{"formula": "ordered HgS0.6Se0.4", "sg": "Cm", "case": "+2.4% [010] uniaxial strain", "xc": "vdW-DF-C09", "cell volume per atom [Å³/atom]": 27.6}
{"formula": "PbO2", "sg": "Fm-3m", "xc": "DFT-r2SCAN", "cell volume per atom [Å³/atom]": 12.6, "measured": "PbO2 (P42/mnm): volume 13.88 Å³/atom (diffraction)"}
{"formula": "manganese disulfide", "sg": "P6_3mc", "xc": "r2SCAN+rVV10", "cell volume per atom [Å³/atom]": 18.3, "measured": "MnS2 (Pa-3): volume 18.76 Å³/atom (diffraction)"}
{"formula": "GeBi2Se2Te2", "sg": "R-3m", "xc": "GFN1-xTB (tight binding)", "remark": "doubtful: it relaxed to a cell whose proportions differ from the given one's by over 8%", "cell volume per atom [Å³/atom]": 25.1}
{"formula": "LaNi", "sg": "P6_3/mmc", "xc": "r2SCAN+rVV10", "cell volume per atom [Å³/atom]": 22.6}
{"formula": "Hf2TaSi2", "sg": "P4/mbm", "xc": "DFT-r2SCAN", "cell volume per atom [Å³/atom]": 17.1}
{"formula": "SrAg2SnS3Se", "sg": "P1", "case": "+0.75% [010] uniaxial strain", "xc": "DFT-r2SCAN", "cell volume per atom [Å³/atom]": 24.9}
{"formula": "CdZnSSe", "sg": "P2/m", "xc": "DFT-PBEsol", "cell volume per atom [Å³/atom]": 19.2}
{"formula": "Y2TaN3O", "sg": "Immm", "case": "10 GPa", "xc": "DFT-PBEsol", "cell volume per atom [Å³/atom]": 12.8}
{"formula": "Mg6Si2NF", "sg": "Fm-3m", "case": "-1.6% (111) biaxial strain", "xc": "PET-MAD-S 1.6 (machine-learned potential)", "cell volume per atom [Å³/atom]": 14.9}
{"formula": "ordered Hf0.75Zr0.25S2", "sg": "R-3m", "xc": "r2SCAN+D3(BJ)", "cell volume per atom [Å³/atom]": 22.8}
{"formula": "Ti6NbAl5", "sg": "Cmmm", "case": "+0.8% (010) biaxial strain", "xc": "PET-OMAD-S (machine-learned potential)", "cell volume per atom [Å³/atom]": 16.1}
{"formula": "HfZrTi2O8", "sg": "Cm", "case": "-0.8% biaxial strain in the (001) plane", "xc": "DFT-r2SCAN", "cell volume per atom [Å³/atom]": 12.7}
{"formula": "Ta6Mo", "sg": "I4/mmm", "case": "1.5 GPa", "xc": "OFR2", "cell volume per atom [Å³/atom]": 17.3}
{"formula": "Gd3RuO7", "sg": "Cmcm", "xc": "DFT-PBEsol", "cell volume per atom [Å³/atom]": 12.8, "measured": "volume 13.11 Å³/atom (diffraction)"}
{"formula": "LaCu5", "sg": "F-43m", "xc": "DFT-HSE06", "cell volume per atom [Å³/atom]": 15.8}
{"formula": "Pb2TiSnO6", "sg": "Fm-3m", "xc": "DFT-r2SCAN", "cell volume per atom [Å³/atom]": 12.9}
{"formula": "tetragonal bismuthyl bromide", "sg": "P4/nmm", "xc": "r2SCAN+D3(BJ)", "cell volume per atom [Å³/atom]": 20.9, "measured": "volume 20.64 Å³/atom (diffraction)"}
{"formula": "FeSi-type PdAl", "xc": "DFT-PBEsol", "cell volume per atom [Å³/atom]": 14.3}
{"formula": "TiCo4Ge3", "sg": "I4/mmm", "xc": "PET-OMat-S (machine-learned potential)", "cell volume per atom [Å³/atom]": 12.4}
{"formula": "KYCl2Br2", "sg": "R3m", "xc": "DFT-PBEsol", "cell volume per atom [Å³/atom]": 29.7}
{"formula": "PuGe3", "sg": "Pm-3m", "xc": "DFT-PBEsol", "remark": "not the ground state", "cell volume per atom [Å³/atom]": 18.3}
{"formula": "La2Pd4GeSb3", "sg": "P-4m2", "xc": "DFT-r2SCAN", "cell volume per atom [Å³/atom]": 22.1}
{"formula": "HgZn5", "sg": "P-62m", "xc": "DFT-PBEsol", "cell volume per atom [Å³/atom]": 15.6}